DFT results

crystal & symmetry & case & functional & result & measured \\
\hline
Ni$_2$WAl & #2 & - & r2SCAN meta-GGA & magnetic moment per atom 0.00 μB per atom & - \\
PtTe & #194 & - & r²SCAN+rVV10 & cell volume per atom 21.6 Å³ per atom & volume 19.93 Å³/atom (diffraction) \\
In$_4$WO$_5$ & #14 & - & r2SCAN meta-GGA & ρ$_{calc}$ 7.21 g cm⁻³; formation energy with respect to competing phases 83 meV/atom; crystal binding energy relative to isolated atoms 4.65 eV atom⁻¹; N(E$_F$) 0.10 per eV per atom & - \\
Mn$_2$Ga$_6$P & #166 & - & r2SCAN meta-GGA & heat of formation 0.02 eV atom⁻¹ & - \\
NaBaAs & #194 & - & HSEsol & calculated band gap 1.05 eV & - \\
NiFeHfO$_5$ & #36 & - & r²SCAN+U & heat of formation -2.17 eV atom⁻¹ & - \\
ScSe$_2$ & #12 & - & r2SCAN meta-GGA & heat of formation -1.58 eV atom⁻¹ & - \\
Ca$_9$Nb$_7$O$_{24}$ & #2 & - & r2SCAN meta-GGA & ρ$_{calc}$ 4.66 g cm⁻³; formation energy with respect to competing phases 46 meV/atom; crystal binding energy relative to isolated atoms 6.42 eV atom⁻¹; N(E$_F$) 0.12 per eV per atom & - \\
TiMnSn$_4$ & #180 & double counting: fixed, bands: r2scan, kelvin: 600 & r²SCAN+DMFT at 600 K with a fixed double counting & magnetic-ion character at the poorer band edge in DMFT, set to 0 if gapless or if a wide band determines the gap 0.00 % & - \\
Pt$_2$TeSe$_4$ & #2 & - & r²SCAN+rVV10 & cell volume per atom 22.8 Å³ per atom & - \\
Cu$_2$SiS$_3$ & #36 & (100) surface & r2SCAN meta-GGA & surface energy σ 0.26 J/m^2 & - \\
CoNi4Cu & Pmmm & (101) surface & r2SCAN meta-GGA & surface energy σ 2.06 J/m^2 & - \\
Li$_5$AlS$_4$ & #62 & - & r2SCAN meta-GGA & magnetic moment per atom 0.00 μB per atom & - \\
Al$_2$CO & #33 & - & the RPA on formation and cohesion (on r²SCAN's orbitals) & formation energy from exact exchange plus RPA correlation (EXX+RPA) -1.52 eV atom⁻¹; cohesive energy E$_{coh}$ from ACFDT-RPA 5.52 eV atom⁻¹ & - \\
Pd$_2$SnRuTe$_6$ & #10 & - & r²SCAN+rVV10 & heat of formation -0.34 eV atom⁻¹ & - \\
Cs$_2$Au$_2$Sn & #122 & - & HSE06 hybrid DFT & calculated E$_g$ (direct) 0.92 eV; calculated E$_{gap}$ with SO coupling 0.84 eV & - \\